Computed values

We ran PBEsol+D3(BJ) on C4H6N6S3 (C2/c, No. 15) (remark: doubtful) and found that its electron effective mass m* is 4.96 m₀. When ordered In0.625Ga0.375S (Pm, No. 6) is calculated with GGA-PBEsol (remark: doubtful), the harmonic mean of the directional hole effective masses is 0.567 m₀. When TiCo3 (Pm-3m, No. 221) (in the ZrCo3 lattice) is calculated with SevenNet-l3i5 (machine-learned potential), the longitudinal acoustic velocity (polycrystalline average) is 5.064 km/s, the shear sound speed (polycrystalline) is 2.136 km/s and the θD from elastic constants is 304.1 K. When Ba2IrRhAs2F2 (P-4m2, No. 115) is calculated with vdW-DF-cx (remark: doubtful: it includes the strain energy of another functional's geometry), the formation energy per atom is -1.97 eV per atom. We ran MACE-MPA-0 (machine-learned potential) on TiSiC2 (P6_3mc, No. 186) (+3.6% shear deformation between [0001] and [11-20]) and found that its total energy per atom referenced to zero strain is 3.018 meV per atom and its shear stress is 2.360 GPa. When Co2AgCu (R-3m, No. 166) (magnetic configuration: parallel) is calculated with WC, the average DOS within approximately ±0.4 eV of the Fermi level is 1.049 states/eV per atom, the spin polarization near the Fermi level is -71.07 % and the max. atomic spin moment ms is 1.736 μ_B. We ran r²SCAN on Gd9ZnGa2 (Cmmm, No. 65) and found that its longitudinal acoustic velocity (polycrystalline average) is 3.240 km/s, its shear sound speed (polycrystalline) is 1.829 km/s and its θD from elastic constants is 197.6 K. We ran HSE03 on Eu4PdCuZn2 (P-6m2, No. 187) and found that its computed bandgap energy is 0.00 eV. We ran r²SCAN+rVV10 on NbPt2Se4Te2 (Cm, No. 8) (ε_[010] = -1%, uniaxial) and found that its largest Se–ligand distance in the first coordination shell is 2.660 angstrom and its average lateral strain is 0.438 %. When SrSnHf2O6 (R3, No. 146) is calculated with GGA-PBEsol, the C13 is 55.81 GPa, the C33 is 64.63 GPa, the C44 is 34.51 GPa, the isotropic Poisson ratio (VRH) is 0.307, the longitudinal acoustic velocity (polycrystalline average) is 4.232 km/s and the shear sound speed (polycrystalline) is 2.233 km/s. We ran PET-OMat-S (machine-learned potential) on Ba3Au2Zn2P4 (P-3m1, No. 164) and found that its V/N is 25.0 Å³ per atom. When V6Cr5Ga (Immm, No. 71) is calculated with HISS, the computed bandgap energy is 0.00 eV. We ran OFR2 on MoCo4Al5 (P4/mmm) and found that its average DOS within approximately ±0.2 eV of the Fermi level is 0.617 states/eV per atom. We ran GGA-PBEsol on copper(II) hexafluorotitanate (I4/m, No. 87) and found that its total magnetic moment per atom is 0.12 μB per atom. We ran DFT-LDA on GaB3N4 (Imm2, No. 44) (pressurized to 6 GPa) and found that its computed bandgap energy is 0.83 eV. When Sc2Pd4ZnIn (R-3m, No. 166) (+0.75% equibiaxial strain in (11-20)) is calculated with r²SCAN, the V/N is 16.8 Å³ per atom. We ran DD-PBE0 on carbon ditelluride (Pbcn, No. 60) ((001)-plane biaxial strain: +2.4%, cell clamped out of plane) and found that its computed bandgap energy is 2.13 eV. We ran Tersoff (force field) on ordered Ge0.75Si0.25 (P2_1/m, No. 11) ((001)-plane biaxial strain: +2%, cell clamped out of plane) and found that its lowest zone-centre optic mode frequency (negative when imaginary) is 106.8 cm⁻¹. When NiZn2Ga (P6_3/mmc, No. 194) is calculated with vdW-DF-cx, the average DOS within approximately ±0.2 eV of the Fermi level is 0.252 states/eV per atom. When Na2CdSiSe4 (I-42m, No. 121) is calculated with MGGAC, the 50th-percentile optical transition energy is 7.046 eV. When dilithium cyanamide (I4/mmm, No. 139) (+0.5% equibiaxial strain in (001)) is calculated with PET-OMat-S (machine-learned potential), the V/N is 12.0 Å³ per atom. When unstrained Li2CN2 (I4/mmm) is measured, the volume is 11.78 Å³/atom (diffraction). We ran r²SCAN on Y2Ni4AlGe3 (P-4m2, No. 115) and found that its V/N is 15.7 Å³ per atom. We ran r²SCAN on Ti2ReIr2CoAl2 (P-4m2) and found that its formation energy per atom is -0.83 eV per atom. We ran evGW@r²SCAN on germanium(IV) selenide (I-42d, No. 122) (+1.6% equibiaxial strain in (001)) and found that its computed lowest direct band-gap energy E_dir is 3.541 eV. When unstrained GeSe2 (P21/c) is measured, the band gap is 2.5 eV (crystalline). We ran optPBE-vdW on Ru2NiAl (P4/mmm, No. 123) and found that its formation energy per atom is -0.22 eV per atom. When NiB4 (R-3m, No. 166) (-0.8% equibiaxial strain in (0001)) is calculated with GGA-PBEsol, the V/N is 7.1 Å³ per atom. When Nb5Mn4Ru (P4/mmm, No. 123) ((001)-plane biaxial strain: +3%, cell clamped out of plane) is calculated with r²SCAN (remark: doubtful: the average over energy may be far from the value at the Fermi level itself, and can even change the other way), the average DOS within approximately ±0.2 eV of the Fermi level is 0.431 states/eV per atom. We ran r²SCAN on L12-ordered Cu3Ag and found that its bulk modulus is 144 GPa. We ran HSE on FeSnPb (Ima2, No. 46) (AFM stacking of FM (001) layers) and found that its V/N is 21.9 Å³ per atom. When Ti3VC2P2 (P3m1, No. 156) is calculated with rev-vdW-DF2, the average DOS within approximately ±0.4 eV of the Fermi level is 0.473 states/eV per atom. We ran r²SCAN on HfWO4 (I-4m2, No. 119) and found that its computed bandgap energy is 0.00 eV. We ran MS1 on Mg6TiO8 (Fm-3m, No. 225) (remark: doubtful) and found that its electron effective mass m* is 3.01 m₀.